Calculated properties

Crystal  Space group  lab value  Functional  Result
Ag₂GeS₃  Cmc2₁  smallest direct gap = 2.13 eV (powder, UV-vis diffuse reflectance), density = 4.82 g/cm³ (orthorhombic, experimental)  hybrid DFT (HSE06)  theoretical minimum direct energy gap 1.86 eV; density 4.69 g/cm^3; energy above the convex hull of competing phases -8 meV atom⁻¹
CuAlSeS  I2₁2₁2₁  -  hybrid DFT (HSE06)  theoretical minimum direct energy gap 2.66 eV; bandgap calculated with spin–orbit coupling (SOC) 2.64 eV
CdSnAsP  I2₁2₁2₁  -  HSE06+D3  theoretical E_g 0.91 eV
TiTa₃Nb₆  P2₁/m  -  DFT (r2SCAN)  G 36 GPa; Young modulus 102 GPa
YPt₂In(101̄2) surface  P6₃/mmc  -  DFT (r2SCAN)  work function Φ 3.80 eV
Ba₈Ta₇TcO₁₆N₈  P4mm  -  DFT (r2SCAN)  incompressibility 131 GPa
Sc₂TiIr₅B₂  P4/mbm  -  DFT (PBEsol)  total magnetic moment per atom 0.00 Bohr magnetons per atom
galenobismutite (PbBi₂S₄)  -  -  HSE06 with spin-orbit coupling  theoretical E_g 1.11 eV